CoZn3 [P42/mnm] by DFT-PBE -> calculated band gap E_g 0.0 eV
Ba2TiMoO6 [P4/mmm] by DFT-r2SCAN -> calculated band gap E_g 0.0 eV
ordered Sn0.25Si0.75C [P-43m] by GW (G0W0 from PBE) -> calculated band gap E_g 2.4 eV
ordered In0.5Al0.5P [P-4m2] by HSE06@PBE -> calculated band gap E_g 2.3 eV [lab value: In0.5Al0.5P (alloy, F-43m): smallest direct gap 2.61 eV (film, 6e+17 carriers per cm³, p-type cladding layer in laser structure, photoreflectance)]
HfZr2TiO8 [I-4], +2% biaxial strain in the (001) plane by SCAN -> calculated band gap E_g 3.7 eV
Zn2AsBr [R3m] by PBE+D3(BJ) -> calculated band gap E_g 0.0 eV
YScInN3 [P3m1] by revPBE -> calculated band gap E_g 1.2 eV
ordered Sc0.5Al0.5N [P3m1], +1.5% uniaxial strain along [0001] by DFT-r2SCAN -> calculated band gap E_g 3.5 eV
willemite-II Si3N4 [I-43d] by DFT-PBEsol -> calculated band gap E_g 3.9 eV [lab value: Si3N4 (amorphous): band gap 5.0 eV (stoichiometric)]
BaAg2TiSe4 [I222], -3% biaxial strain in the (010) plane by DFT-HSE06 -> calculated band gap E_g 0.8 eV
TiPt [R-3m] by DFT-PBE -> calculated band gap E_g 0.0 eV
ordered Mo0.75W0.25S2 [Pmm2], +1.6% biaxial strain in the (010) plane, other dimensions held by HSE06@PBE -> calculated band gap E_g 1.2 eV
wurtzite AlN, -1% biaxial strain in the (10-10) plane by MS2 -> calculated band gap E_g 4.5 eV [lab value: unstrained AlN (2H, P63mc): band gap 6.2 eV (direct)]
B2NP [Cmm2] by optB88-vdW -> calculated band gap E_g 0.9 eV
HfZrSiO6 [P3m1] by DFT-PBE -> calculated band gap E_g 2.5 eV
Sb2Se3, nanosheet by HSE06@PBE -> calculated band gap E_g 1.2 eV
SnGeSi2O8 [P3m1] by DFT-PBE -> calculated band gap E_g 2.9 eV
Ba2ZrTe4 [I4/mmm] by DFT-r2SCAN -> calculated band gap E_g 0.0 eV
In2GaP3 [P3m1], -1% biaxial strain in the (0001) plane by HSE06@PBE -> calculated band gap E_g 1.2 eV
La2GaAlO6 [C2/m], +1% biaxial strain in the (001) plane by DFT (LDA) -> calculated band gap E_g 3.8 eV
LiBiV2O7 [C2], +1.6% uniaxial strain along [001], other dimensions held by DFT-PBEsol -> calculated band gap E_g 2.3 eV
BaCaYNbO6 [F-43m] by HSE06@PBE -> calculated band gap E_g 4.9 eV
hexagonal diamond Si, +4.5% biaxial strain in the (0001) plane, other dimensions held by GW (G0W0 from LDA) -> calculated band gap E_g 0.9 eV [lab value: unstrained Si (4-layer polytype, P63/mmc): band gap 1.2 eV (optical transmission)]
ordered SnS1.25Se0.75 [Cm], Cm order with 50% unlike pairs by DFT-r2SCAN -> calculated band gap E_g 0.9 eV [lab value: SnS1.25Se0.75 (alloy, P-3m1): optical gap 1.71 eV (300 K, piezoreflectance)]
Ge2As2S2Te3 [Cm] by DFT-r2SCAN -> calculated band gap E_g 0.2 eV
Hf2SnGeO8 [Cmmm] by PBE0@PBE -> calculated band gap E_g 4.6 eV
ScBiO3 [P63/mmc], at 9 GPa by WC -> calculated band gap E_g 1.6 eV
LuSi2TaO8 [I-4] by DFT-PBEsol -> calculated band gap E_g 3.3 eV
SiO2 [C2], +1.2% shear strain between [100] and [010] by DFT-PBE -> calculated band gap E_g 5.7 eV [lab value: unstrained SiO2 (amorphous, fused silica): band gap 8.9 eV]
Mg2SnZnO4 [I4mm] by DFT-HSE06 -> calculated band gap E_g 2.7 eV
MnSi [F-43m] by DFT-PBEsol -> calculated band gap E_g 0.0 eV [lab value: MnSi (P213): band gap 0 eV (a metal, no gap)]
InGa3Se2S2 [P3m1], +1% uniaxial strain along [11-20] by HSE06@PBE -> calculated band gap E_g 1.5 eV